Calculated properties

Formula	Symmetry	Case	Method	Remark	Result	experiment
ZrSnSe4	P-3m1, no. 164	-	PET-OMat-S+D3(BJ) (machine-learned potential)	-	volume 25.1 Å³/atom	-
Hf4ZrN5	R-3m, no. 166	at 5 GPa	PW91	-	density of states within about 0.2 eV of the Fermi level 0.313 states/eV per atom	-
1T-SnSe2	P-3m1, no. 164	-	LDA	-	computed smallest direct gap 0.689 eV	smallest direct gap = 1.62 eV (optical measurement)
YSc3Ga3N7	I4mm	-	PBE	-	volume 11.4 Å³/atom	-
Nd2SbO2	I4/mmm, no. 139	-1% biaxial strain in the (110) plane	PBE	doubtful: the reference from which the result counts may be unsound	energy relative to the unstrained cell -50.80 meV/atom	-
Mg3ZnO4	Pm-3m	-	PBEsol+D3(BJ)	-	computed smallest direct gap 3.117 eV	-
CrTiNbN3	P3m1	-1% biaxial strain in the (11-20) plane	PET-OMat-S (machine-learned potential)	-	volume 9.7 Å³/atom	-
Li8SrCdB4O12	P2/m, no. 10	-	MACE-MPA-0 (machine-learned potential)	-	volume 10.7 Å³/atom	-
Hf3Se5Te	-	sheet, +2.4% biaxial strain in its plane	PBE	-	mean distance to the nearest neighbour 2.715 Å; height between the outermost atoms 3.375 Å; shortest distance from Hf to its first shell of neighbours 2.682 Å; longest distance from Hf to its first shell of neighbours 2.932 Å	-
Cr2GaAs	P21, no. 4	+6.75% shear strain between [100] and [010]	r2SCAN	-	computed band gap 0.00 eV	-
WMoSe4	P-6m2, no. 187	+2.4% shear strain between [1-100] and [11-20]	PBE+D3(BJ)	-	energy relative to the unstrained cell 2.739 meV/atom; shear stress 1.847 GPa	-
chalcopyrite MgSiAs2	-	-	PBEsol	-	computed smallest direct gap 1.060 eV	band gap = 1.83 eV
AuLi3	Pm-3m, no. 221	-	r2SCAN	-	density of states within about 0.2 eV of the Fermi level 0.308 states/eV per atom	-
InAl2N3	P3m1, no. 156	-4.5% biaxial strain in the (0001) plane	PET-OMat-S (machine-learned potential)	-	volume 11.5 Å³/atom	-
CsPbF3	I4/mcm	-	PBE	-	energy of formation -2.51 eV/atom	-
PbOsPAs	P3m1, no. 156	-	WC	-	energy of formation 0.24 eV/atom	-